Calculated properties

## brannerite-type zinc metavanadate, +1% uniaxial strain along [001]
DFT-r2SCAN results
lattice parameter a: 9.263 Å
b: 3.481 Å
c lattice constant: 6.638 Å
density: 4.398 g/cm^3
mean nearest-neighbour distance: 1.746 Å
shortest O–neighbor distance in the first coordination shell: 1.672 Å
experiment: ZnV2O6 (C2/m): a = 9.245, b = 3.528, c = 6.573 Å (powder XRD, on the paper's own axes); unstrained ZnV2O6 (C2): density = 4350 kg/m³

## La<sub>8</sub>P<sub>3</sub>NS<sub>3</sub> [R-3m, rhombohedral]
DFT-PBEsol results
lattice parameter a: 8.269 Å
c lattice constant: 20.06 Å
density: 5.512 g/cm^3
mean nearest-neighbour distance: 2.791 Å
shortest S–neighbor distance in the first coordination shell: 2.923 Å
longest center-to-vertex distance in the S coordination polyhedron: 2.937 Å

## ThZrTiO6 [Cm], +0.8% uniaxial strain along [100]
DFT-HSE06 results
lattice parameter a: 10.34 Å
b: 3.882 Å
c lattice constant: 7.135 Å
density: 6.268 g/cm^3
mean nearest-neighbour distance: 1.994 Å
shortest Th–neighbor distance in the first coordination shell: 2.310 Å

## BaSbAs [P2<sub>1</sub>/m, monoclinic], -0.5% uniaxial strain along [001]
DFT-r2SCAN results
lattice parameter a: 4.670 Å
b: 4.338 Å
c lattice constant: 9.908 Å
density: 5.641 g/cm^3
mean nearest-neighbour distance: 2.956 Å
shortest Sb–neighbor distance in the first coordination shell: 2.900 Å

## Cu<sub>3</sub>BS<sub>4</sub> [I-42m, tetragonal]
DFT-r2SCAN results
lattice parameter a: 5.017 Å
c lattice constant: 9.965 Å
density: 4.366 g/cm^3
mean nearest-neighbour distance: 2.054 Å

## Co<sub>3</sub>Cu<sub>3</sub>Sn<sub>2</sub> [Pm, monoclinic]
DFT-PBEsol results
lattice parameter a: 4.374 Å
b: 4.237 Å
c lattice constant: 5.542 Å
density: 9.779 g/cm^3
mean nearest-neighbour distance: 2.525 Å
cell angle beta (conventional cell): 90.05 deg

## In4As3Sb [R3m]
DFT-r2SCAN results
lattice parameter a: 4.400 Å
c lattice constant: 43.16 Å
density: 5.547 g/cm^3
mean nearest-neighbour distance: 2.665 Å

## Mg<sub>3</sub>Y<sub>3</sub>PtCuAl [P-6, hexagonal]
DFT-PBEsol results
lattice parameter a: 7.665 Å
c lattice constant: 3.823 Å
density: 5.337 g/cm^3
mean nearest-neighbour distance: 2.798 Å

## Re<sub>3</sub>Ir [Pm-3m, cubic]
DFT-r2SCAN results
lattice parameter a: 3.874 Å
density: 21.44 g/cm^3
mean nearest-neighbour distance: 2.739 Å
shortest Re–neighbor distance in the first coordination shell: 2.739 Å
longest center-to-vertex distance in the Re coordination polyhedron: 2.739 Å

## C<sub>10</sub>H<sub>4</sub>Cl<sub>5</sub>NO<sub>2</sub>S [P-1, triclinic]
r2SCAN+D3(BJ) results
lattice parameter a: 6.612 Å
b: 10.60 Å
c lattice constant: 10.71 Å
density: 1.824 g/cm^3
mean nearest-neighbour distance: 1.343 Å
shortest S–neighbor distance in the first coordination shell: 1.734 Å
experiment: a = 6.65, b = 10.787, c = 10.857 Å (single crystal, 293.5 K, single-crystal X-ray diffraction, on the paper's own axes)

## AgAu7CuSn2 [Cm], -1.5% uniaxial strain along [100]
DFT-r2SCAN results
lattice parameter a: 14.41 Å
b: 4.395 Å
c lattice constant: 6.505 Å
density: 14.41 g/cm^3
mean nearest-neighbour distance: 2.726 Å
shortest Ag–neighbor distance in the first coordination shell: 2.792 Å

## Sr<sub>2</sub>TaNO<sub>3</sub> [Immm, orthorhombic]
DFT-HSE06 results
lattice parameter a: 4.004 Å
b: 4.053 Å
c lattice constant: 12.65 Å
density: 6.766 g/cm^3
mean nearest-neighbour distance: 2.144 Å
shortest Sr–neighbor distance in the first coordination shell: 2.463 Å

## Ta3N5 [Cmcm], +1% biaxial strain in the (100) plane
DFT-r2SCAN results
lattice parameter a: 3.844 Å
b: 10.38 Å
c lattice constant: 10.41 Å
density: 9.799 g/cm^3
mean nearest-neighbour distance: 2.001 Å
shortest N–neighbor distance in the first coordination shell: 1.961 Å
experiment: Ta3N5 (Cmcm): a = 3.893, b = 10.264, c = 10.264 Å (diffraction, on the paper's own axes); unstrained Ta3N5 (Cmcm): density = 9.85 g/cm³

## Ti<sub>2</sub>TaMoC<sub>3</sub> [P-1, triclinic]
DFT-r2SCAN results
lattice parameter a: 5.328 Å
b: 6.151 Å
c lattice constant: 6.155 Å
density: 8.248 g/cm^3
mean nearest-neighbour distance: 2.106 Å
shortest C–neighbor distance in the first coordination shell: 2.088 Å

## PbSi6C3Ge4 [R3m]
DFT-r2SCAN results
lattice parameter a: 3.663 Å
c lattice constant: 63.38 Å
density: 4.749 g/cm^3
mean nearest-neighbour distance: 2.112 Å

## HfZr<sub>2</sub>SSe<sub>5</sub> [P3m1, trigonal]
r2SCAN+D3(BJ) results
lattice parameter a: 3.752 Å
c lattice constant: 18.38 Å
density: 5.838 g/cm^3
mean nearest-neighbour distance: 2.652 Å